Simulation summary

Calculations on CaCrF4 (I4/mcm) with BLYP yield a maximum local spin moment of 3.035 μB. Calculations on a CHfSiTi(100) slab (Pmn21) (9.1 Å film) with r2SCAN (remark: doubtful: it includes the strain energy of another functional's geometry) yield a surface energy γ of 2.07 J/m². With PBEsol, we obtain for V(Cl)× (site 1 of 3) in Cl6Cs5Rb (P-3m1) (36-atom cell) a theoretical maximum bandgap in the neighbourhood of the Fermi energy of 4.089 eV and a theoretical HOMO-LUMO gap of 0.065 eV. With r2SCAN, we obtain for V(Nb)× in NbSi4W (Cmmm) (36-atom cell, from the pure elements) (remark: doubtful: it includes the strain energy of another functional's geometry) a formation energy of 4.12 eV. Calculations on a CdMg3(111) slab (Pm-3m) (10.0 Å film) with r2SCAN yield a DOS within ~0.2 eV of EF of 0.421 states/eV per atom. With r2SCAN, we obtain for an O4SiSn(100) slab (I-4) (10.5 Å film) a CBM depth below vacuum of 5.04 eV. Calculations on Cu(Ta)× in CuTa (R-3m) (32-atom cell, Cu-rich) with PBE yield a formation energy of 0.40 eV. Calculations on Te(Bi) in BiCaCdF (P4/nmm) (1 in 8) with r2SCAN yield a unit-cell parameter a of 4.347 Å, a c-axis length of 9.718 Å, an average distance from the dopant site to its 4 nearest neighbors of 3.301 Å and a per-atom volume change ΔV/V0 of 0.825 %. With PET-OMat-S (machine-learned potential), we obtain for V(Se)× in NbS3SeSn (P3m1) (24-atom cell, from the pure elements) (remark: doubtful: it includes the strain energy of another functional's geometry) a formation energy of 1.75 eV. With PBE, we obtain for Al substituting for Si (site 1 of 2) in TiSiC2 (P3m1) (1 in 8) an energy of substitution of 1.36 eV. With optB88-vdW, we obtain for a neutral C vacancy (site 1 of 2) in GeSi9C2 (P1) (24-atom cell) a DOS within ~0.4 eV of EF of 0.139 states/eV per atom. With r2SCAN, we obtain for V(I)× (site 2 of 2) in TlPbI3 (thallium lead triiodide) (Cmcm) (30-atom cell, from the pure elements) a formation energy of 2.68 eV. Calculations on V(Ge)× in B20 cobalt monogermanide (32-atom cell, Co-rich) with SevenNet-l3i5 (machine-learned potential) yield a formation energy of 0.76 eV. With PBE, we obtain for Au3Mo2Pt3 (P4mm) a bulk modulus K of 201 GPa. Calculations on a Ge2N4Si(010) slab (P21/m) (4.5 Å film) with PET-OMat-S+D3(BJ) (machine-learned potential) yield a surface energy γ of 2.54 J/m². Calculations on N(C)× in CHfNTi (P4/mmm) (under -1% of biaxial strain in the (001) plane (on the ordered crystal's own axes), 32-atom cell, from the pure elements) with PBEsol yield a formation energy of -1.84 eV. With PET-OMat-S (machine-learned potential), we obtain for Al3As8Ga4In (Pm) a VRH shear modulus G of 36.42 GPa and an E_Hill of 91.01 GPa. With r²SCAN+D3(BJ), we obtain for a two-dimensional structure of BiSbSe2Te (R3m) (1 layer) an E_f of -0.20 eV/atom. Calculations on Ni2In3 (P-3m1) with PBEsol yield an E_f of -0.21 eV/atom. When it is measured, the formation enthalpy is -103.6 kJ/mol, or -0.2147 eV/atom (298.15 K, experimental value quoted from Schmid). Calculations on AgAl (Pm) (under +1.5% of biaxial strain in the (001) plane) with PBEsol (remark: doubtful: the k-mesh, or the interpolation on it, may be too coarse) yield a DOS within ~0.4 eV of EF of 0.319 states/eV per atom. With PBEsol, we obtain for a tetragonal hafnium(IV) oxide(100) slab (7.1 Å film) a CBM depth below vacuum of 2.05 eV. Experiment gives HfO2 (phase not stated) an electron affinity of 2.7 eV. With PBEsol, we obtain for the (001) surface of stishovite (SiO2) (P42/mnm) (9.4 Å film) an ionisation energy of 6.69 eV. As measured, SiO2 (amorphous) has an ionisation energy of 9.4 eV. With PBE, we obtain for a rutile germanium(IV) oxide(100) slab (P42/mnm) (9.0 Å film) a theoretical band gap of 1.94 eV. Experimentally, bulk GeO2 (rutile, P42/mnm) has a band gap of 4.68 eV. With PET-OMAD-S (machine-learned potential), we obtain for Ag3Zn (Pm-3m) an E_f of -0.05 eV/atom.